Calculated properties

| Formula | Space group | System | Theory | Volume per atom [A^3/atom] | expt. |
|---|---|---|---|---|---|
| YGa₂ | P6/mmm | at 2 GPa | r2SCAN+SOC | 20 | YGa2 (P6/mmm) at ambient pressure: volume = 21.05 Å³/atom (diffraction) |